First-principles data

- KLi2Sb (space group R3m): PBEsol (remark: doubtful) hole mass (harmonic mean over directions) 0.409 m_e
- AlMgPtRh (space group F-43m): PBEsol (remark: without LO-TO splitting) top optical phonon 341 cm-1
- FLi<sub>2</sub>O<sub>2</sub>Sc (space group P-3m1): PET-OMAD-S (machine-learned potential) shear modulus (Hill average) 57.09 GPa, Young's modulus (Hill average) 142.8 GPa, elastic constant C11 246.6 GPa, elastic constant C12 72.60 GPa, elastic constant C13 29.41 GPa, elastic constant C33 145.9 GPa
- Ge<sub>8</sub>PbSn<sub>3</sub> (space group P3m1): LDA bulk modulus 58 GPa
- Li2ReBr4Cl2 (space group P-1): r2SCAN+rVV10 (remark: not the ground state; doubtful) hole mass (harmonic mean over directions) 1.814 m_e
- ordered CaSe<sub>0.8</sub>Te<sub>0.2</sub> (space group I4/m): MN15-L (remark: doubtful) mean electron mass 0.39 m_e
- AlAuCa (space group P4/nmm): WC density of states within about 0.2 eV of the Fermi level 0.518 states/eV per atom
- Mg2Ge4S3Se3 (space group Cm): PBEsol mean electron mass 0.20 m_e
- GeTi<sub>2</sub> (space group I4/mcm): MACE-MPA-0 (machine-learned potential) energy relative to the P-62m structure 67.91 meV/atom
- Cu<sub>2</sub>LaLuO<sub>2</sub>Te<sub>2</sub> (space group P4mm): PBEsol volume 18.5 Å³/atom
- FrCsBaSrF₆ (space group F4̄3m, cubic): r2SCAN energy of formation -3.61 eV/atom
- CdPd<sub>7</sub> (space group Fm-3m), +1.2% uniaxial strain along [110]: PBEsol density of states within about 0.2 eV of the Fermi level 1.446 states/eV per atom, energy relative to the unstrained cell 0.945 meV/atom, uniaxial stress, positive in tension 1.588 GPa
- AlIrTa (space group I4mm): r2SCAN density 14.58 g/cm³, mean distance to the nearest neighbour 2.642 Å, lattice constant a 2.904 Å, lattice constant c 10.81 Å, mean distance from the Ir site to its 12 nearest neighbours 2.754 Å
- L12 Co<sub>3</sub>Pt: SevenNet-l3i5 (machine-learned potential) volume 12.2 Å³/atom
- HfSiO4 (space group I41/amd), +3% biaxial strain in the (001) plane: LDA volume 10.9 Å³/atom; vs measured: unstrained HfSiO4 (I41/amd): volume 10.73 Å³/atom (diffraction)
- NaTaF6 (space group Fm-3m): PBEsol bulk modulus 24 GPa; vs measured: bulk modulus 14.47 GPa (high-pressure powder diffraction)
- ε-titanium monoxide: PBEsol (remark: doubtful) phonon-limited resistivity at 300 K 23.2 μΩ cm; vs measured: TiO (phase not stated): resistivity 170 μΩ cm
- zinc-blende AlAs (space group F-43m), +0.75% biaxial strain in the (110) plane: PBEsol (remark: without LO-TO splitting) top optical phonon 351 cm-1; vs measured: unstrained AlAs (zinc blende, F-43m): highest zone-centre phonon 363 cm⁻¹ (Raman)
- rock-salt lanthanum phosphide: WC density of states within about 0.4 eV of the Fermi level 0.210 states/eV per atom
- K3NaMo2O8 (space group P-3m1): MACE-MPA-0 (machine-learned potential) volume 18.5 Å³/atom; vs measured: K3NaMo2O8 (C2/c): volume 17.14 Å³/atom (290 K, diffraction)
- ordered Mg<sub>0.25</sub>Cd<sub>0.75</sub>Se<sub>0.25</sub>S<sub>0.75</sub> (space group Amm2): GW (G0W0@PBEsol) calculated band gap 2.04 eV
- NaAgYInI6 (space group R3), +2% biaxial strain in the (0001) plane: HSE06 calculated smallest direct gap 3.372 eV, energy relative to the unstrained cell 2.139 meV/atom, mean in-plane stress, positive in tension 0.422 GPa
- GeRu<sub>2</sub>SiY (space group I4mm): PET-OMat-S (machine-learned potential) bulk modulus 143 GPa
- SiTa (space group P2<sub>1</sub>3): r2SCAN density of states within about 0.2 eV of the Fermi level 0.287 states/eV per atom
- Hf4MoPd (space group P4/mmm): MACE-MPA-0 (machine-learned potential) energy of formation -0.24 eV/atom
- ordered In<sub>0.25</sub>Ga<sub>0.75</sub>P<sub>0.5</sub>Sb<sub>0.5</sub> (space group Pm): r2SCAN-L calculated band gap 0.00 eV
- AcLuS<sub>3</sub> (space group Cmcm): r2SCAN volume 24.8 Å³/atom
- ordered Mg<sub>0.5</sub>Cd<sub>0.25</sub>Zn<sub>0.25</sub>Te (space group Cm): PBEsol mean electron mass 0.13 m_e
- ordered Mg<sub>0.6</sub>Cd<sub>0.4</sub>O (space group R-3m), on the lattice of Mg3Zn2O5: r2SCAN mean distance to the nearest neighbour 2.073 Å, mean distance from the Cd site to its 6 nearest neighbours 2.245 Å
- Al<sub>3</sub>As<sub>2</sub>N (space group P3m1): PBEsol volume 18.3 Å³/atom
- AsRbSr (space group P4/nmm): PBEsol elastic constant C13 14.57 GPa, elastic constant C33 32.60 GPa, elastic constant C44 3.38 GPa, Poisson's ratio (Hill average) 0.325, longitudinal speed of sound in a polycrystal 2.837 km/s, transverse speed of sound in a polycrystal 1.444 km/s
- ordered ZnS<sub>0.25</sub>Se<sub>0.25</sub>Te<sub>0.5</sub> (space group R3m): AM05 (remark: doubtful: it includes the strain energy of another functional's geometry) energy of formation -0.51 eV/atom